Computed values

HSE06 predicts that the (101) surface of Ba3Ti2O6 (space group I4/mmm) (11.7 Å film) has a calculated band gap of 0.00 eV.
rVV10 predicts that NbSe₅ (space group No. 63) has a calculated band gap of 0.00 eV.
HSE06 predicts that Ba₃Be₃AsP₂H₃ (space group No. 146) has a calculated band gap of 2.12 eV.
GGA-PBEsol gives a (100)-oriented slab of Fe₂Co₃Ni₂ (thickness t ≈ 8 Å (ordered-cell indices), Mn substitution at the outermost Fe sites) a calculated band gap of 0.00 eV.
SCAN+rVV10 gives a (010) slab of GaO (space group No. 71) (thickness t = 9.9 Å) a calculated band gap of 2.31 eV.
HSE06 gives a (010) film of Ag5Cu (about 8 Å thick ({11-20} on the underlying hexagonal axes)) a calculated band gap of 0.00 eV.
r²SCAN predicts that W₃Nb₃Pt₂ (space group No. 115) has a calculated band gap of 0.00 eV.
HSE06 gives ZrAuGa (space group P-6m2) a calculated band gap of 0.00 eV.
HSE06 predicts that a (010) slab of Ti₂Ru (space group No. 63) (thickness t = 6.6 Å) has a calculated band gap of 0.00 eV.
HSEsol gives CoCrAs₂ (space group No. 31) a calculated band gap of 0.00 eV.
HISS+SOC gives a (010) slab of Be₂ZnTe₃ (space group No. 9) (thickness t = 6.1 Å) a calculated band gap of 2.32 eV.
As measured, bulk AgMnO2 (C2/m) has a band gap of 1.43 eV (powder, indirect optical transition). HSE06 predicts that a (100) slab of AgMnO₂ (space group No. 12) (thickness t = 10.7 Å) (remark: not the ground state) has a calculated band gap of 2.08 eV.
evGW@r2SCAN predicts that Nb2FeNiSn2 (space group I-42d) has a calculated band gap of 0.29 eV.
HSEsol gives Li₂CdGeSe₃Te (space group No. 8) a calculated band gap of 1.88 eV.
HSE12 gives a (110) slab of Sb₆S₂Te₇ (space group No. 12) (thickness t = 8.2 Å) a calculated band gap of 1.20 eV.
vdW-DF2 predicts that BaPb₃Se₃S (space group No. 139) has a calculated band gap of 0.92 eV.
HSE06 predicts that a (100)-oriented slab of FeIrB (thickness t ≈ 8 Å (ordered-cell indices), Co substitution at the outermost Fe sites) has a calculated band gap of 0.00 eV.
GW (G0W0 from r2SCAN) gives Hf2S3Se (space group Pm) a calculated band gap of 1.71 eV.
MGGAC predicts that BaNiSn (space group No. 198) has a calculated band gap of 0.00 eV.
r2SCAN+SOC predicts that a (010) slab of Y₅SiSe₅ (space group No. 12) (thickness t = 8.5 Å) has a calculated band gap of 0.00 eV.
r²SCAN gives a (001) slab of BaLa₂SnO₆ (space group No. 14) (thickness t = 17.4 Å) a calculated band gap of 3.19 eV.
LDA predicts that a (100) slab of Pb₃Sn₂Se₂Te₃ (space group No. 12) (thickness t = 6.4 Å) has a calculated band gap of 0.20 eV.
r2SCAN+rVV10 predicts that the (100) surface of TlSe-type InGaTe2 (space group I4/mcm) (16.5 Å film) has a calculated band gap of 0.24 eV.
HSE03 predicts that CeAgSi₂ (space group No. 63) has a calculated band gap of 0.00 eV.
HSE06 predicts that Nb₂Ni (space group No. 129) has a calculated band gap of 0.00 eV.
HSE06 gives a (001) slab of In₂HfO₅ (space group No. 63) (thickness t = 5.4 Å) a calculated band gap of 2.88 eV.
HSE06 gives Tl2MnBr6 (space group Fm-3m) a calculated band gap of 0.78 eV.
PBE0-1/3 predicts that HfZrSe4 (space group P2/m) has a calculated band gap of 2.10 eV.
LDA predicts that PdSeI₂ (space group No. 2) (remark: doubtful: the gap is so narrow that the bands may be crossed or inverted) has a calculated band gap of 0.03 eV.
HSE06 gives a (100) slab of Cs₂MoOF₅ (space group No. 107) (thickness t = 6.4 Å) a calculated band gap of 3.38 eV.
LDA gives a (10-10) slab of Y₃MnAl₃Si₂ (space group No. 189) (thickness t = 17.7 Å) (remark: not the ground state) a calculated band gap of 0.00 eV.
HSE06 gives CsCl-type NpTe a calculated band gap of 0.00 eV.